First-principles data

According to HSEsol, Zn2SiO4 in R-3 has a formation enthalpy of -2.24 eV per atom. In experiments on Zn2SiO4 (R-3), the formation enthalpy is -1636.7 kJ/mol (298 K).

At the LDA level, monoclinic K₂Si₂O₅ in Cc, monoclinic shows a formation enthalpy of -2.83 eV per atom. As measured, K2Si2O5 (Cc) has a formation enthalpy of -2508.7 kJ/mol (monoclinic, 298 K).

At the HSEsol level, tetragonal TlSe in I4/mcm shows a formation enthalpy of -0.33 eV per atom. Experiment gives TlSe (I4/mcm) a formation enthalpy of -14.57 kcal/mol (298 K).

At the r2SCAN+D3 level, δ-CsPbI3 in Pnma shows a formation enthalpy of -1.20 eV per atom. Experimentally, CsPbI3 (Pnma) has a formation enthalpy of -538.9 kJ/mol (solution calorimetry in DMSO).

At the r²SCAN level, monoclinic Rb₅Li₆B₁₁O₂₂ in C2, monoclinic shows a formation enthalpy of -2.49 eV per atom.

According to GGA-PBE, tetragonal Th₃Si₂ in P4/mbm, tetragonal has a formation enthalpy of -0.66 eV per atom. In experiments on it, the formation enthalpy is -279.6 kJ/mol (298 K).

According to GGA-PBE, GdAg2 in I4/mmm has a formation enthalpy of -0.29 eV per atom.

At the PBE+D3 level, PbSiO3 in P2/c shows a formation enthalpy of -2.20 eV per atom. When it is measured, the formation enthalpy is -273.83 kcal/mol (alamosite).

At the HSEsol level, Ta3N5 in Cmcm shows a formation enthalpy of -1.23 eV per atom. In the lab, it shows a formation enthalpy of -849.8 kJ/mol (powder, high-temperature oxide melt drop solution calorimetry).

According to PBE0, monoclinic CaCuP₂O₇ in P2₁/c, monoclinic has a formation enthalpy of -2.36 eV per atom.

At the HSE06, corrected for spin-orbit coupling level, defect chalcopyrite CdIn₂Te₄ in I4̄, tetragonal shows a formation enthalpy of -0.50 eV per atom.

According to vdW-DF3-opt2, YNiAl in P-62m has a formation enthalpy of -0.64 eV per atom.

According to vdW-DF-cx, tetragonal Nb₅Si₃ in I4/mcm, tetragonal has a formation enthalpy of -0.70 eV per atom. In experiments on it, the formation enthalpy is -486 kJ/mol (298 K).

According to MS2, hexagonal PrNi₅ in P6/mmm, hexagonal has a formation enthalpy of -0.20 eV per atom. Measurements on it find a formation enthalpy of -160.6 kJ/mol, or -0.2774 eV/atom (CaCu5 type).

According to vdW-DF-cx, D88 Zr₅Si₃ has a formation enthalpy of -0.87 eV per atom. In the lab, it shows a formation enthalpy of -138 kcal/mol (298 K).

According to GGA-PBEsol, MnNb2O6 in Pbcn has a formation enthalpy of -2.45 eV per atom.

According to r2SCAN+rVV10, monoclinic WO₃ in P2₁/c, monoclinic has a formation enthalpy of -2.33 eV per atom. When WO3 (P21/c) is measured, the formation enthalpy is -842.7 kJ/mol (monoclinic, 298 K).

According to GGA-PBE, ScPd in Pm-3m has a formation enthalpy of -0.90 eV per atom. Measurements on it find a formation enthalpy of -179 kJ/mol.

According to BEEF-vdW, tetragonal OsO₂ in P4₂/mnm, tetragonal has a formation enthalpy of -0.86 eV per atom. In the lab, it shows a formation enthalpy of -295 kJ/mol, or -1.019 eV/atom (tetragonal, 298 K).

At the BEEF-vdW level, tetragonal HgIn₂Se₄ in I4̄, tetragonal shows a formation enthalpy of -0.42 eV per atom.

According to RPBE, α-Cs3Sb2Cl9 in P321 has a formation enthalpy of -1.43 eV per atom.

At the revPBE level, monoclinic KClO₃ shows a formation enthalpy of -0.61 eV per atom. As measured, it has a formation enthalpy of -93.5 kcal/mol (298 K).

At the BEEF-vdW, with its ensemble's spread level, FeOCl in Pmmn shows a formation enthalpy of -1.14 eV per atom. In the lab, FeOCl (Pmmn) shows a formation enthalpy of -411 kJ/mol (powder, 298.15 K, HCl solution calorimetry).

At the B3LYP level, tetragonal HfAu₂ in I4/mmm, tetragonal shows a formation enthalpy of -0.56 eV per atom.